DFT results

α-SnSe by rev-vdW-DF2 => threshold energy for strong absorption (10 per micrometer) 1.270 eV, reflectance R at λ = 589 nm 53.05 %, index of refraction at 589 nm 4.917, k (589 nm) 2.623, index of refraction at 193 nm 0.914, k (193 nm) 1.840 [measured: refractive index 3.595 (extrapolated to infinite wavelength)]
CoCuAl2 (I4/mmm, No. 139), -2% uniaxial strain along [110] by DFT-PBEsol => volume per atom 12.0 Å3/atom
CaSeO3 (P21/c) by evGW@r2SCAN => calculated bandgap 7.14 eV
NiPd3InSb (P3m1, No. 156) by AM05 (remark: doubtful: it includes the strain energy of another functional's geometry) => formation energy per atom -0.33 eV atom⁻¹
GaSe (I4/mmm, No. 139) by MS0 => formation energy per atom -0.32 eV atom⁻¹ [measured: GaSe (P-6m2): formation enthalpy -159 kJ/mol (298 K)]
Ca4SbSe2Cl (I4/mmm), on the lattice of Ca4AsSe2Cl by DFT (r2SCAN) => calculated bandgap 1.41 eV
Co2NiPd3 (P3m1, No. 156), on the lattice of Co2NiCu3 by DFT (LDA) => net magnetization 0.81 μ_B/atom
MgFeSn (P4/nmm), spins up-down-up-down by BLYP => net magnetization 0.00 μ_B/atom
CH6BF4N3 (R3m) by DFT (r2SCAN) (remark: doubtful) => directionally averaged hole effective mass (harmonic mean) 4.011 mₑ
C26H26Br2N2Te3 (P-1, No. 2) by OFR2 (remark: doubtful) => directionally averaged hole effective mass (harmonic mean) 2.881 mₑ
Pb3SSe2 (P-3m1, No. 164) by PET-MAD-S 1.6 (machine-learned potential) => C44 38.35 GPa, isotropic Poisson ratio (VRH) 0.295, longitudinal wave velocity of the polycrystalline aggregate 3.234 km s⁻¹, polycrystalline transverse sound velocity 1.743 km s⁻¹, Debye characteristic temperature from elastic data 189.4 K
Mg4ScAg5 (P4/mmm, No. 123) by DFT (r2SCAN) => D_calc 6.160 g/cm³, average nearest-neighbor distance ⟨dNN⟩ 2.868 angstrom, unit-cell parameter a 3.306 angstrom, unit-cell parameter c 16.81 angstrom, ⟨dNN⟩ (Sc site, 12-fold coordination) 3.067 angstrom
C6H4N2O4 (P21/c, No. 14), at 3 GPa by r2SCAN+D4 => calculated Eg^dir 2.434 eV
Ru3Ag2Cu2 (I4mm) by DFT (r2SCAN) => N(E) within ~0.2 eV of EF 0.940 states/eV per atom
Pb2SnS3 (Pmmn), -0.5% biaxial strain in the (001) plane by evGW0@r2SCAN => calculated bandgap 1.15 eV
Rb2BaSiSe4 (I-42m) by MACE-MPA-0 (machine-learned potential) (remark: without LO-TO splitting) => maximum zone-center phonon frequency (no LO-TO splitting) 373 cm-1